B2 TaRu by r2SCAN+rVV10 → DOS near EF (about ±0.2 eV) 1.446 states/eV per atom, mean Fermi speed 3.365 10⁵ m/s
vanadium mononitride [#189] by GGA-PBEsol → V/N 9.1 A^3/atom [observed: VN (Fm-3m): volume 8.77 Å³/atom (diffraction)]
MnFePtNi9 [P4mm] by GGA-PBEsol → magnetic moment 0.99 Bohr magnetons per atom
lacunar spinel Mo4AlS8 [#216] by r2SCAN meta-GGA → V/N 18.0 A^3/atom [observed: volume 17.65 Å³/atom (diffraction)]
Cd3SeTe2 [#8], +1% uniaxial strain along [001] by GGA-PBEsol (remark: doubtful: the differences between the cells may be largely numerical noise or rounding) → harmonic mean of the directional hole effective masses 0.121 m_0
AgCuBr2 [#160] by PET-OMAD-S (machine-learned potential) → V/N 24.9 A^3/atom
Lu8Te [#189], -1% uniaxial strain along [11-20] by GGA-PBE → V/N 28.6 A^3/atom [observed: unstrained Lu8Te (P-62m): volume 28.74 Å³/atom (diffraction)]
AuCuAl4 [Cccm], -1.2% uniaxial strain along [100] by EAM (force field) → energy relative to the unstrained structure 0.324 meV atom⁻¹, stress along the uniaxial loading direction (positive for tension) -0.511 GPa
CsP4F13 [I-4], -2.25% uniaxial strain along [001] by GGA-PBE → average strain perpendicular to the loading direction 0.880 %
Mn2PdZn [#123], +1% biaxial strain in the (001) plane, other dimensions held by GGA-PBE → DOS near EF (about ±0.4 eV) 0.798 states/eV per atom, maximum local spin moment 3.706 μ_B, energy relative to the unstrained structure 1.716 meV atom⁻¹, mean in-plane normal stress in the tension-positive convention 1.946 GPa
ZrPtS2Se2 [#164] by WC → DOS near EF (about ±0.2 eV) 0.133 states/eV per atom
NaCl-type zinc sulphide by MACE-MPA-0 (machine-learned potential) → compression modulus 84 GPa [observed: bulk modulus 103.6 GPa (6-coordinate, high-pressure phase)]
delta-tungsten mononitride [#187] by GGA-PBE → V/N 10.3 A^3/atom [observed: volume 10.23 Å³/atom (diffraction)]
barium nonahydridorhenate [#194], on the lattice of SrReH9 by r2SCAN meta-GGA → computed direct gap Eg,dir 4.106 eV
MgGeO2 [#99] by revPBE+D3(BJ) → average electron effective mass 0.71 m_0
InGaP2 [#166] by PET-MAD-S 1.6 (machine-learned potential) → V/N 18.7 A^3/atom